Formula & Space group & Case & Theory & Remark & Result & measured \\
\hline
MnWF6 & R-3 & +0.8% isotropic strain within the (0001) plane & PW91 & - & net magnetization 0.38 μB/atom & - \\
VSn3S7Se & P3m1 & +2% isotropic strain within the (0001) plane & DFT-LDA & - & net magnetization 0.09 μB/atom & - \\
HfNbCN & R3m & - & GGA-PBEsol & - & density of states within about 0.2 eV of the Fermi energy 0.310 states/eV per atom & - \\
Mo4SSe7 & Pm & [100] axis strained uniaxially by -2.4% & rev-vdW-DF2 & - & direction-averaged hole mass mh (harmonic mean) 1.024 m_e; E_strain 6.355 meV per atom; σ_uniaxial (tensile > 0) -4.139 GPa & - \\
beta-LiAl & Fd-3m & at p = 2.5 GPa & r²SCAN & - & unit-cell parameter a 6.238 Å; density ρ 1.856 g/cm^3; average distance from each atom to its closest neighbor 2.701 Å; d_min(Al–first shell) 2.701 Å; longest Al–X distance (X = first-shell neighbor) 2.701 Å; relative volume variation -4.222 % & LiAl (δ, cubic, Fd-3m) at ambient pressure: density 1.725 g/cm³; LiAl (δ, cubic, Fd-3m) at ambient pressure: a = 6.37 Å \\
fluorite-type CoSi2 & Fm-3m & -1.6% biaxial strain in the (110) plane & DFT-LDA & - & frequency of the lowest Γ-point optical mode (negative values denote imaginary frequencies) 344.1 cm^-1 & - \\
GaSe & - & isolated sheet & HSE & - & ionization potential (IP) 6.38 eV & - \\
AgAuS & Cmcm & +1.5% isotropic strain within the (001) plane & GGA-PBEsol & - & longest Ag–X distance (X = first-shell neighbor) 2.410 Å & - \\
RuCo2NiSi8 & P2/m & -1.2% biaxial strain in the (100) plane & GFN1-xTB (tight binding) & - & volume per atom 14.5 Å^3/atom & - \\
ZrFe2C & Fm-3m & - & GGA-PBE & doubtful: it includes the strain energy of another functional's geometry & formation energy per atom 0.88 eV/atom & - \\
Nb3Mo2CN4 & Amm2 & +1.5% isotropic strain within the (001) plane & SevenNet-0 (machine-learned potential) & - & E_strain 8.891 meV per atom; direction-averaged in-plane stress σip (positive for tension) 8.564 GPa & - \\
TiSi2C3 & I-4m2 & - & LDA (VWN) & doubtful & electron effective mass m* 0.32 m_e & - \\
Mg3CdHgSSe4 & Pm & - & MACE-MPA-0 (machine-learned potential) & - & volume per atom 27.7 Å^3/atom & - \\
hexagonal-diamond Ge & - & - & GGA-PBE & - & volume per atom 23.9 Å^3/atom & Ge (Fd-3m): volume 22.64 Å³/atom (298 K, diffraction) \\
Fe3Co3AsP2 & Pm & - & MACE-MPA-0 (machine-learned potential) & - & frequency of the lowest Γ-point optical mode (negative values denote imaginary frequencies) 111.7 cm^-1 & - \\
Sr2RuNbO6 & P4/mmm & - & r²SCAN & - & net magnetization 0.12 μB/atom & - \\
IrCo2 & C2/c & -1.5% biaxial strain in the (001) plane & GGA-PBE & - & unit-cell parameter a 7.647 Å; cell parameter along the b axis 4.446 Å; c lattice constant 4.926 Å; density ρ 14.39 g/cm^3; average distance from each atom to its closest neighbor 2.534 Å; d_min(Co–first shell) 2.533 Å & - \\
Cd3HgZnSe5 & Cm & - & GGA-PBEsol & - & mean distance d_avg of the 4 nearest atoms from the Se site 2.600 Å & - \\
TaSi2C3 & P3m1 & -1% biaxial strain in the (0001) plane & DFT-LDA & - & density of states within about 0.2 eV of the Fermi energy 0.438 states/eV per atom & - \\
TiMo2NbS8 & P3m1 & [1-100] axis strained uniaxially by -1% & DFT-LDA & - & density of states within about 0.4 eV of the Fermi energy 0.303 states/eV per atom & - \\
SnSiO4 & P2_1/c & - & HSE & - & calculated Eg (direct) 3.994 eV & - \\
SnGe2N4 & Imma & +1% isotropic strain within the (001) plane & PET-OMAD-S (machine-learned potential) & - & volume per atom 11.2 Å^3/atom & - \\
Si6CGe5 & P3m1 & +3% isotropic strain within the (0001) plane & GFN1-xTB (tight binding) & - & volume per atom 21.8 Å^3/atom & - \\
calcite-type CoCO3 & - & uniaxial ε_[0001] = +3%, ε⊥ = 0 & r²SCAN & - & net magnetization 0.00 μB/atom & - \\
rock-salt AgCl & Fm-3m & +1.5% biaxial strain in the (110) plane & GGA-PBE & - & E_strain 0.701 meV per atom; direction-averaged in-plane stress σip (positive for tension) 0.498 GPa & - \\
Pb2SSe & R-3m & +1.5% isotropic strain within the (0001) plane & GGA-PBE & - & frequency of the lowest Γ-point optical mode (negative values denote imaginary frequencies) -27.68 cm^-1 & - \\
InBNSb & R3m & - & r²SCAN & doubtful: it includes the strain energy of another functional's geometry & formation energy per atom 0.03 eV/atom & - \\
MgCl2 & - & isolated sheet, same cell size and shape as MgBr2 & PET-OMat-S+D3(BJ) (machine-learned potential) & without LO-TO splitting & highest optical phonon frequency at Γ 340 cm^-1 & - \\
W3MoS4Se4 & P3m1 & -1% isotropic strain within the (0001) plane & PBE+D3(BJ) & - & electron effective mass m* 0.52 m_e & - \\
W2MoO9 & Cmmm & -1% uniaxial strain along [100] & GGA-PBE & - & unit-cell parameter a 7.385 Å; cell parameter along the b axis 12.92 Å; c lattice constant 3.831 Å; density ρ 5.521 g/cm^3; average distance from each atom to its closest neighbor 1.910 Å; d_min(Mo–first shell) 1.910 Å & - \\
Zr3SiO8 & Pmm2 & - & DFT-LDA & - & density ρ 5.743 g/cm^3; average distance from each atom to its closest neighbor 1.917 Å; unit-cell parameter a 3.558 Å; cell parameter along the b axis 6.684 Å; c lattice constant 5.225 Å; mean distance d_avg of the 4 nearest atoms from the Si site 1.816 Å & - \\
InGa2Al3As6 & Cm & - & GGA-PBEsol & - & volume per atom 23.6 Å^3/atom & - \\